Computed values

r2SCAN meta-GGA run on trigonal Sc3GeN2 (No. 164), temperature: 300 finished: Γ_4ph/Γ_total of heat-carrying phonons at 300 K (r2SCAN, BTE) = 9.4 %, κ-weighted median phonon MFP (r2SCAN, BTE, 300 K) = 14.9 nm
r2SCAN meta-GGA run on gamma-TiCu (P4/nmm) finished: ΔHf = -0.14 eV/atom; vs measured: formation enthalpy = -22.25 kJ/mol (calorimetry)
r²SCAN+rVV10 run on orthorhombic TiHf2O6 (No. 60), (110) face (remark: perhaps lowered by a distortion) finished: surface energy per unit area = 1.58 J m-2
r²SCAN+U+rVV10 run on triclinic Fe4Li8O11 (No. 1) finished: volumetric mass density = 3.62 g/cc, formation energy with respect to competing phases = 33 meV per atom
HSE06 hybrid DFT run on triclinic PtCuF6 (No. 2) (remark: the magnetic order is undecided) finished: net spin moment = 0.12 Bohr magnetons per atom
r2SCAN meta-GGA run on tetragonal Cr8V (No. 139), (301) face finished: surface energy per unit area = 2.74 J m-2
r2SCAN meta-GGA run on Zr4N5 (C2/m), (31-2) surface finished: work function φ = 2.51 eV
Meep, on r²SCAN run on tetragonal Ru3Hf2Y (No. 123) finished: image contrast of the mask's dense lines = 93.5 %, mask-induced best-focus difference between two pitches = 6.5 nm
r²SCAN+rVV10 run on monoclinic Zn3SeS2 (No. 9) finished: ΔHf = -0.92 eV/atom
r2SCAN meta-GGA run on Er6C3Te2 (C2/m) (remark: 4f levels left out) finished: calculated band gap Eg = 0.00 eV
HSE06 hybrid DFT run on tetragonal BeHgTe2 (No. 122) finished: calculated band gap Eg = 1.83 eV
r2SCAN meta-GGA run on trigonal Ga2ZnLa3 (No. 164), (10-10) face finished: work function φ = 2.97 eV
anisotropic Eliashberg theory in r²SCAN run on orthorhombic IrSc3B7 (No. 63) finished: Tc within anisotropic Migdal-Eliashberg theory at the r2SCAN level = 0.0 K
Boltzmann equation in r²SCAN run on rhombohedral MgLa2GeO6 (No. 148) finished: relative coherence contribution to the lattice thermal conductivity at 300 K (BTE, r2SCAN) = 12.41 %, lattice thermal conductivity anisotropy ratio κ_max/κ_min at 300 K (BTE, r2SCAN) = 1.39, r2SCAN phonon thermal conductivity κph in the direction of poorest heat conduction at 300 K = 2.73 W/(m K), average phonon linewidth-to-frequency ratio at 300 K from the Boltzmann transport equation with r2SCAN = 2.88 %, orientation-averaged phonon thermal conductivity at 300 K from r²SCAN Boltzmann transport calculations = 3.09 W/(m K)
derived from displacements and Berry phases for the dielectric response (r²SCAN+U) run on Fe2GeO5 (P-1) finished: ω_min of the polar optical modes = 128 cm⁻¹
r2SCAN meta-GGA run on SrFe2As2 (I4/mmm) finished: maximum local magnetic moment = 2.86 μ_B, μ0M = 0.00 T, magnitude of the spin polarisation of the Fermi-level density of states = 0.00 %, ferromagnetic stabilization energy relative to the lowest competing magnetic order = -226 meV per magnetic atom; vs measured: ordered moment = 0.94 μB (for Fe)
DFT (PBEsol) run on NP-SnPdLa, (010) face finished: surface energy per unit area = 1.05 J m-2
Boltzmann equation in r²SCAN+rVV10 run on α-mercuric sulfide finished: relative coherence contribution to the lattice thermal conductivity at 300 K (BTE, r2SCAN) = 7.38 %, lattice thermal conductivity anisotropy ratio κ_max/κ_min at 300 K (BTE, r2SCAN) = 1.51, minimum over directions of the lattice thermal conductivity κl at 300 K from r2SCAN Boltzmann transport = 1.05 W/(m K), average phonon linewidth-to-frequency ratio at 300 K from the Boltzmann transport equation with r2SCAN = 3.16 %, orientation-averaged phonon thermal conductivity at 300 K from r²SCAN Boltzmann transport calculations = 1.22 W/(m K)
G0W0@r²SCAN run on tetragonal Al2Nd2SrO7 (No. 139) (remark: 4f levels left out) finished: calculated lowest direct QP bandgap (G0W0, before subtracting the exciton binding energy) = 6.05 eV
r2SCAN meta-GGA run on orthorhombic Zr2LuN3 (No. 71) finished: G-modulus = 168 GPa, modulus of elasticity = 409 GPa
r²SCAN+rVV10 run on wurtzite zinc(II) selenide, (21-30) face finished: surface energy per unit area = 0.52 J m-2; vs measured: ZnSe (F-43m): surface energy = 0.6 J/m² ((110) face, fracture energy, fracture experiments)
PBE0 run on orthorhombic SnAs4O12 (No. 60) finished: DFT-PBE0 energy gap Eg = 5.07 eV
HSE06 hybrid DFT run on orthorhombic ZnCd2S3 (No. 36) finished: calculated minimum direct energy gap = 2.48 eV, volumetric mass density = 4.55 g/cc, formation energy with respect to competing phases = 5 meV per atom
Meep, on r²SCAN run on monoclinic Al2Fe8Si (No. 12) finished: polarization extinction ratio (PER) of the wire grid at 248 nm = 23.6 dB, WGP transmission T (λ = 248 nm) = 44 %